Calculated properties

When BaSrZr2O6 in Imm2 (at 8 GPa) is calculated with rigid-ion Morse (force field), the volume per atom is 14 Å³ per atom.
When MgGaAlSe4 in I-4 (at 1 GPa) is calculated with PET-MAD-S 1.6+D3(BJ) (machine-learned potential), the volume per atom is 24 Å³ per atom.
We ran EAM (force field) on Ta3Mo2 in Fmmm and found that its volume per atom is 17 Å³ per atom.
We ran GGA-PBEsol on LiCu2 in P6/mmm and found that its volume per atom is 12 Å³ per atom.
When fcc ruthenium is calculated with LDA, the volume per atom is 13 Å³ per atom. In experiments on Ru (P63/mmc), the volume is 13.55 Å³/atom (diffraction).
We ran GGA-PBE on layered perovskite distrontium ruthenate and found that its volume per atom is 14 Å³ per atom. Experimentally, it has a volume of 13.75 Å³/atom (diffraction).
When Sr3As4 in Fdd2 is calculated with MACE-MPA-0 (machine-learned potential), the volume per atom is 29 Å³ per atom. When it is measured, the volume is 28.30 Å³/atom (diffraction).
When CdHg4Se5 in I-4m2 is calculated with GGA-PBE, the volume per atom is 31 Å³ per atom.
We ran Stillinger-Weber (force field) on CdHg6Se3Te4 in R3m and found that its volume per atom is 31 Å³ per atom.
We ran GFN1-xTB (tight binding) on Ga5N4As in I-4m2 and found that its volume per atom is 15 Å³ per atom.
When InGa2As3 in Imm2 (at 1 GPa) is calculated with PET-MAD-S 1.6 (machine-learned potential), the volume per atom is 24 Å³ per atom.
When magnesium iodide in R-3m (-2.4% isotropic strain within the (0001) plane) is calculated with SevenNet-l3i5+D3(BJ) (machine-learned potential), the volume per atom is 33 Å³ per atom. Experiment gives unstrained MgI2 (P-3m1) a volume of 34.18 Å³/atom (150 K, diffraction).
When GeSi3 in R3m (at 3 GPa) is calculated with GGA-PBEsol, the volume per atom is 20 Å³ per atom.
We ran GFN1-xTB (tight binding) on zincblende aluminum phosphide (-1% isotropic strain within the (001) plane) and found that its volume per atom is 21 Å³ per atom.
When CuGaOSe in P3m1 is calculated with GGA-PBEsol, the volume per atom is 16 Å³ per atom.
We ran GGA-PBEsol on rubidium hydroxide in P21/m (-0.75% isotropic strain within the (010) plane) and found that its volume per atom is 16 Å³ per atom.